Calculated properties

Formula	Space group	Theory	Remark	Result	lab value
Ni6S5	Cmc21, orthorhombic	r2SCAN meta-GGA	-	maximum local moment m_max 0.56 μB; spontaneous magnetization 0.00 T; absolute DOS spin polarization at E_F 0.00 %; energy advantage of parallel spin alignment over the best alternative arrangement -8 meV per magnetic atom	-
Ga2VO4	Imma	HSE06 hybrid DFT	-	maximum local moment m_max 2.16 μB; spontaneous magnetization 0.00 T	-
GdH2	Fm-3m	r2SCAN meta-GGA	-	maximum local moment m_max 6.93 μB; spontaneous magnetization 0.00 T; absolute DOS spin polarization at E_F 0.00 %; energy advantage of parallel spin alignment over the best alternative arrangement -17 meV per magnetic atom	-
Mg6ZnMnO8	P4/mmm, tetragonal	HSE06 hybrid DFT	-	maximum local moment m_max 4.15 μB; spontaneous magnetization 0.00 T; energy advantage of parallel spin alignment over the best alternative arrangement -57 meV per magnetic atom	-
ScMn6Ge6	P6/mmm, hexagonal	r2SCAN meta-GGA	-	maximum local moment m_max 2.43 μB; spontaneous magnetization 0.00 T; absolute DOS spin polarization at E_F 0.00 %; energy advantage of parallel spin alignment over the best alternative arrangement -15 meV per magnetic atom	ordered moment = 1.94 μB (for Mn, 300 K, neutron powder diffraction)
Gd2Rh2Pb	Cmmm, orthorhombic	r2SCAN+rVV10	the magnetic order is undecided	maximum local moment m_max 7.03 μB; spontaneous magnetization 0.00 T; absolute DOS spin polarization at E_F 0.00 %; energy advantage of parallel spin alignment over the best alternative arrangement -1 meV per magnetic atom	-
TiCr3Ge2C2	P3m1	r2SCAN meta-GGA	the magnetic order is undecided	maximum local moment m_max 2.05 μB; spontaneous magnetization 0.21 T; absolute DOS spin polarization at E_F 7 %; energy advantage of parallel spin alignment over the best alternative arrangement -55 meV per magnetic atom	-
Zn16RhSi15O48	P1, triclinic	r2SCAN meta-GGA	the magnetic order is undecided	maximum local moment m_max 0.50 μB; spontaneous magnetization 0.01 T; energy advantage of parallel spin alignment over the best alternative arrangement 0.0 meV per magnetic atom	-
EuPd3B	Pm-3m, cubic	r2SCAN meta-GGA	-	maximum local moment m_max 6.71 μB; spontaneous magnetization 0.00 T; absolute DOS spin polarization at E_F 0.00 %; energy advantage of parallel spin alignment over the best alternative arrangement -12 meV per magnetic atom	-
Mg3ZnFe4P16O48	P2, monoclinic	r2SCAN+U	-	maximum local moment m_max 3.46 μB; spontaneous magnetization 0.00 T; energy advantage of parallel spin alignment over the best alternative arrangement -2 meV per magnetic atom	-
La4Si2I	R-3m, rhombohedral	r2SCAN+rVV10	-	maximum local moment m_max 0.24 μB; absolute DOS spin polarization at E_F 0.00 %	-
Ag16Be7PdGe8S32	C2, monoclinic	r2SCAN meta-GGA	-	maximum local moment m_max 0.77 μB; spontaneous magnetization 0.00 T; energy advantage of parallel spin alignment over the best alternative arrangement -1 meV per magnetic atom	-
Bi7Ru16AsO48	Cm, monoclinic	r2SCAN meta-GGA	-	maximum local moment m_max 1.34 μB; spontaneous magnetization 0.08 T; energy advantage of parallel spin alignment over the best alternative arrangement -48 meV per magnetic atom	-
Sn8Ge7TaF48	Fmmm	r2SCAN0	the magnetic order is undecided	maximum local moment m_max 0.39 μB; spontaneous magnetization 0.01 T	-
AgTiF6	P-1, triclinic	r2SCAN meta-GGA	-	maximum local moment m_max 0.61 μB; spontaneous magnetization 0.00 T; energy advantage of parallel spin alignment over the best alternative arrangement -5 meV per magnetic atom	-
Zr9VO20	P1, triclinic	r2SCAN+U	the magnetic order is undecided	maximum local moment m_max 0.80 μB; spontaneous magnetization 0.03 T; energy advantage of parallel spin alignment over the best alternative arrangement 0.0 meV per magnetic atom	-
Ca23PdHf4O32	Cmmm, orthorhombic	r2SCAN meta-GGA	-	maximum local moment m_max 1.26 μB; spontaneous magnetization 0.00 T; energy advantage of parallel spin alignment over the best alternative arrangement -5 meV per magnetic atom	-
Y5Pd2Te2	Cmce, orthorhombic	r2SCAN meta-GGA	the magnetic order is undecided	maximum local moment m_max 0.07 μB; spontaneous magnetization 0.02 T; absolute DOS spin polarization at E_F 2 %	-
Hf3Zr3N	Fd-3m, cubic	r2SCAN meta-GGA	-	maximum local moment m_max 0.60 μB; spontaneous magnetization 0.16 T; absolute DOS spin polarization at E_F 14 %; energy advantage of parallel spin alignment over the best alternative arrangement 25 meV per magnetic atom	-
Y8WNi8Bi7	F-43m	r2SCAN meta-GGA	the magnetic order is undecided	maximum local moment m_max 0.42 μB; spontaneous magnetization 0.02 T; energy advantage of parallel spin alignment over the best alternative arrangement 2 meV per magnetic atom	-
Fe3InSn2	P6/mmm, hexagonal	r2SCAN meta-GGA	-	maximum local moment m_max 2.53 μB; spontaneous magnetization 0.00 T; absolute DOS spin polarization at E_F 0.00 %; energy advantage of parallel spin alignment over the best alternative arrangement -18 meV per magnetic atom	-
SmRh3B	Pm-3m	r2SCAN meta-GGA	4f moments left out; the magnetic order is undecided	maximum local moment m_max 0.21 μB; spontaneous magnetization 0.09 T; absolute DOS spin polarization at E_F 8 %; energy advantage of parallel spin alignment over the best alternative arrangement 3 meV per magnetic atom	-
Sr6In2N	Fm-3m	r2SCAN meta-GGA	-	maximum local moment m_max 0.31 μB; spontaneous magnetization 0.09 T; absolute DOS spin polarization at E_F 31 %	-
MgMnGeO4	Pnma	HSE06 hybrid DFT	-	maximum local moment m_max 4.24 μB; spontaneous magnetization 0.00 T; energy advantage of parallel spin alignment over the best alternative arrangement -16 meV per magnetic atom	-